crystal	symmetry	system	method	remark	result	measured
Ni5Nb	P-62m	-	hybrid DFT (HSE06)	-	ΔEf -0.04 eV/atom	-
Ga2Se5	I4/m	-	SCAN0	-	calculated direct gap Eg,dir 3.191 eV	-
MgTiF6 (magnesium fluorotitanate)	C2/m	-	mBEEF	doubtful	ΔEf -3.75 eV/atom	-
LaKTe2	R-3m	-	DFT-PBEsol	-	Hill shear modulus 15.40 GPa; Young's modulus (Voigt–Reuss–Hill average) 38.78 GPa; C11 52.35 GPa; C12 15.31 GPa; C13 17.73 GPa; C33 37.36 GPa	-
Al3ScN4	Pm	-	DFT (r2SCAN)	-	volume per atom 11.3 Å³ per atom	-
Ca2SrBaO2S2	P3m1	-	MACE-MPA-0 (machine-learned potential)	-	minimum optical phonon frequency ω_min at the Γ point (imaginary modes negative) 49.99 1/cm	-
Zn4Pt3Rh	P4/mmm	shear strain of +4.5% between the [100] and [001] directions	DFT (r2SCAN)	-	calculated Eg 0.00 eV	-
Ta3NbRu2	Amm2	-	MACE-MPA-0 (machine-learned potential)	-	ΔEf -0.28 eV/atom	-
Ti5TaC6	P-3m1	-	DFT-PBEsol	-	ab-plane electron-phonon resistivity at 300 K 20.14 micro-ohm cm; 300 K lattice-scattering resistivity along c 17.77 micro-ohm cm; λ 0.386; electron mean free path (EMFP) at 300 K 8.598 nm	-
Tl2MgSiSe4	I-42m	+2% (001) biaxial strain	DFT (r2SCAN)	-	volume per atom 27.9 Å³ per atom	-
In3AlAs2Sb2	P3m1	-2% uniaxial strain along [0001]	DFT-PBEsol	without LO-TO splitting	ω_max(Γ) 335 1/cm	-
AuRh	I4_1/amd	in the unit cell of RhPt	DFT (r2SCAN)	-	density of states within about 0.2 eV of the Fermi energy 0.703 states/eV per atom; avg. Fermi velocity vF 4.413 10⁵ m/s; spin polarisation of the electronic states near the Fermi level -42.66 %; largest on-site spin moment 0.971 μB	-
CuTiZr	P4/mmm	-	EAM (force field)	doubtful: it relaxed to a cell whose proportions differ from the given one's by over 8%; without LO-TO splitting	ω_max(Γ) 264 1/cm	-
Zn3Ir2	R-3m	-	PET-MAD-S 1.6 (machine-learned potential)	-	ΔEf -0.17 eV/atom	-
Ag2MgSiSe4	Pmn2_1	-	hybrid DFT (HSE06)	-	volume per atom 25.3 Å³ per atom	-
ScAgSiSe4	I-4	-	DFT-PBEsol	-	me* 0.69 mₑ	-
GaCdSbS	R3m	-1.6% (11-20) biaxial strain	hybrid DFT (HSE06)	-	lattice parameter along the a axis 4.228 Å; unit-cell edge length c 20.43 Å; ρ_calc 5.223 g cm⁻³; ⟨dNN⟩ 2.458 Å; minimum first-shell distance around Ga 2.320 Å; d_max from Ga to its first coordination shell 2.613 Å	-
InTl2RbBr4	P2/m	-	DFT (r2SCAN)	doubtful	me* 0.37 mₑ	-
Zn4Hg2Se3Te3	P3m1	-	DFT-PBEsol	-	B0 52 GPa	-
Bi2O2Se (bismuth oxyselenide)	I4/mmm	-	OFR2	-	volume per atom 18.3 Å³ per atom	volume = 18.49 Å³/atom (diffraction)
Al3Ni4W	I4/mmm	-	hybrid DFT (HSE06)	-	volume per atom 12.3 Å³ per atom	-
ScAgPb	F-43m	-	PET-MAD-S 1.6 (machine-learned potential)	-	volume per atom 23.9 Å³ per atom	-
Al2NiPt	Fm-3m	-	DFT-PBEsol	-	minimum optical phonon frequency ω_min at the Γ point (imaginary modes negative) 120.8 1/cm; λ 0.571; electron mean free path (EMFP) at 300 K 12.99 nm	-
AgCo2La	P4/mmm	-	WC	-	density of states within about 0.2 eV of the Fermi energy 1.232 states/eV per atom; avg. Fermi velocity vF 2.155 10⁵ m/s; spin polarisation of the electronic states near the Fermi level -82.56 %; largest on-site spin moment 0.783 μB	-
ZnAu3	P-6m2	-	optB86b-vdW	-	θD from elastic constants 163.3 K	-
Hf2Nb2CN3	Pmmm	-	PET-MAD-S 1.6 (machine-learned potential)	-	volume per atom 11.4 Å³ per atom	-
C2CuN2S2	P2_1/c	-	DFT (LDA)	-	net magnetic moment μ 0.00 μ_B/atom	-
In3BP3Sb	P3m1	in the unit cell of Ga3BP3Sb	DFT (r2SCAN)	without LO-TO splitting	ω_max(Γ) 620 1/cm	-
In7Sn2	P-31m	-	DFT (r2SCAN)	-	ΔEf 0.05 eV/atom	-
BaZnGa	Imm2	-	DFT (r2SCAN)	-	volume per atom 26.3 Å³ per atom	-
GaInN2	R-3m	at 3 GPa	LAK	-	volume per atom 11.1 Å³ per atom	-
Ba2ScRuO6	Fm-3m	-	DFT (r2SCAN)	not the ground state; without LO-TO splitting	ω_max(Γ) 758 1/cm	-